Simulation summary

At the DFT-PBE level, Pb2HgSe3 (P-3m1) shows a V/N of 28.1 Å³ per atom.
According to DFT-r2SCAN, Ni4MgS6 (R-3, rhombohedral) has a V/N of 14.7 Å³ per atom.
According to DFT-PBE, wurtzite CuI has a V/N of 28.1 Å³ per atom. Experimentally, it has a volume of 28.51 Å³/atom (diffraction).
According to MACE-MPA-0 (machine-learned potential), InAu2Lu (Fm-3m, cubic) has a V/N of 20.7 Å³ per atom. Experimentally, it has a volume of 19.84 Å³/atom (diffraction).
At the SevenNet-0 (machine-learned potential) level, TlNaNiF4 (I4mm) shows a V/N of 16.2 Å³ per atom.
According to DFT-PBEsol, ordered Al0.5In0.5N (Pm, monoclinic) (Pm order with 44% unlike pairs) has a V/N of 10.4 Å³ per atom.
At the DFT-PBEsol level, TaVF (Cm) (+1% biaxial strain in the (001) plane) shows a V/N of 13.5 Å³ per atom.
According to DFT (LDA), beta-Sn3N4 has a V/N of 15.9 Å³ per atom.
According to DFT-PBEsol, InY3N4 (I4/mmm, tetragonal) has a V/N of 13.9 Å³ per atom.
At the MACE-MPA-0 (machine-learned potential) level, BiNaH6 (R-3, rhombohedral) shows a V/N of 14.4 Å³ per atom.
According to PET-MAD-S 1.6 (machine-learned potential), Ga3NO3 (P63/m, hexagonal) (-2.4% biaxial strain in the (10-10) plane) has a V/N of 12.7 Å³ per atom.
According to DFT-r2SCAN, wurtzite Si0.5Ge0.5 (P63mc, hexagonal) has a V/N of 21.4 Å³ per atom.
At the PET-MAD-S 1.6+D3(BJ) (machine-learned potential) level, ordered Ga1.5Al0.5O3 (Cm, monoclinic) (-2% uniaxial strain along [010]) shows a V/N of 10.0 Å³ per atom.
At the DFT-PBE level, TiNbTaN3 (P-6m2, hexagonal) (+2% uniaxial strain along [11-20]) shows a V/N of 10.5 Å³ per atom.
According to DFT-PBE, Si3Sb4 (I-43d) has a V/N of 27.4 Å³ per atom.
According to PET-MAD-S 1.6 (machine-learned potential), AuCu3InBi (P-6m2) has a V/N of 18.1 Å³ per atom.